Calculated properties

HfVO4 in I4_1md, No. 109 was studied in r2SCAN, where its density ρ equals 7.269 g cm⁻³, its nearest-neighbor distance averaged over all atoms equals 1.936 angstrom, its unit-cell edge length a equals 6.636 angstrom, its unit-cell parameter c equals 6.088 angstrom, its V–neighbour distance averaged over the 6 closest atoms equals 1.949 angstrom and its Hf–neighbour distance averaged over the 6 closest atoms equals 2.069 angstrom.
Within PBEsol, CaBi2O6 in P-31m, No. 162 is found to have a volume per atom of 14.8 Å3/atom.
Within r2SCAN+SOC, TiTaNb2 in Pmmm, No. 47 is found to have a density of states within about 0.2 eV of the Fermi energy of 1.548 states/eV per atom and an average Fermi velocity of 3.996 10⁵ m/s.
Within PET-OMat-S (machine-learned potential), TiTaCoAl5 in P4/mmm (remark: not the ground state) is found to have a VRH shear modulus G of 58.61 GPa, a VRH-averaged elastic modulus E of 150.2 GPa, an elastic tensor component C11 of 154.6 GPa, an elastic tensor component C12 of 113.6 GPa, an elastic tensor component C13 of 76.00 GPa and an elastic tensor component C33 of 190.7 GPa.
SrW2O6 in C2/m (-1.5% biaxial strain in the (001) plane, other dimensions held) was studied in HSE06, where its lowest zone-center optical phonon frequency (negative if imaginary) equals 111.5 cm-1.
Hf3Ag in P4/mmm, No. 123 was studied in LAK, where its density of states within about 0.2 eV of the Fermi energy equals 0.800 states/eV per atom.
CaScPt2Zn in I-4m2, No. 119 was studied in LDA, where its theoretical bandgap equals 0.00 eV.
In4N2PSb in P3m1 (-1% biaxial strain in the (0001) plane) was studied in r2SCAN (remark: doubtful: the k-mesh, or the interpolation on it, may be too coarse), where its unit-cell parameter c equals 13.37 angstrom and its longest In–neighbour distance in the first coordination sphere equals 2.726 angstrom.
TiNb2Ga in P4/mmm, No. 123 was studied in PBEsol (remark: doubtful: the cell is unstable against strain in DFT), where its elastic tensor component C11 equals 164.8 GPa, its elastic tensor component C12 equals 221.2 GPa, its elastic tensor component C13 equals 100.7 GPa, its elastic tensor component C33 equals 256.7 GPa and its elastic tensor component C44 equals 68.97 GPa.
CoAlGe in P4/nmm, No. 129 ((110)-plane biaxial strain: -1%) was studied in r2SCAN, where its unit-cell edge length a equals 3.918 angstrom, its unit-cell parameter c equals 5.426 angstrom, its density ρ equals 6.322 g cm⁻³, its nearest-neighbor distance averaged over all atoms equals 2.439 angstrom, its minimum first-shell distance around Al equals 2.456 angstrom and its longest Al–neighbour distance in the first coordination sphere equals 2.921 angstrom.
Sc3As2Se in Immm was studied in r2SCAN, where its lowest zone-center optical phonon frequency (negative if imaginary) equals 116.2 cm-1.
Within r2SCAN+rVV10, Ag2CdSnSTe3 in Cm, No. 8 ([010] axis strained uniaxially by -3%) is found to have a strain energy of 3.470 meV/atom and a tension-positive uniaxial stress of -1.185 GPa.
Within PBEsol, Cs4Hg2PAs in P-6m2 is found to have a volume per atom of 37.8 Å3/atom.
Within HSE06, δ′-Ti2N is found to have a lowest zone-center optical phonon frequency (negative if imaginary) of 226.6 cm-1.
Ga3AlPAs3 in Pmm2 (+0.5% biaxial strain in the (001) plane) was studied in r2SCAN+D4, where its strain energy equals 0.444 meV/atom and its mean in-plane normal stress in the tension-positive convention equals 0.645 GPa.
Within BEEF-vdW, RuIr7 in Fm-3m, No. 225 (remark: without LO-TO splitting) is found to have a highest Γ-point phonon frequency of 196 cm-1.
Within SevenNet-0 (machine-learned potential), MgZnSn2P3Sb in P1, No. 1 is found to have a bulk modulus B_0 of 52 GPa.
Within SOGGA, Ge2Si5C in Pmm2, No. 25 is found to have a density of states within about 0.2 eV of the Fermi energy of 0.064 states/eV per atom.
Within vdW-DF-cx, PdCu in R-3m, No. 166 is found to have a volume per atom of 13.2 Å3/atom. Measurements on PdCu (Pm-3m) find a volume of 13.34 Å³/atom (diffraction).
Within vdW-DF, CsK2I3 in P-3m1 is found to have a volume per atom of 50.9 Å3/atom.
CaHe2SnF6 in Fm-3m, No. 225 was studied in r2SCAN, where its total (electronic + ionic) dielectric constant equals 4.6.
Within SevenNet-l3i5 (machine-learned potential), Mg2Co3Ga in R-3m (+2% biaxial strain in the (0001) plane, other dimensions held) (remark: without LO-TO splitting) is found to have a highest Γ-point phonon frequency of 301 cm-1.
Within MN12-L, LaTeF in P4/nmm, No. 129 is found to have an electron effective mass of 0.42 m_0.
HfCr5Ga2 in P-4m2, No. 115 was studied in PET-OMat-S (machine-learned potential), where its ΔE_f equals 0.07 eV/atom.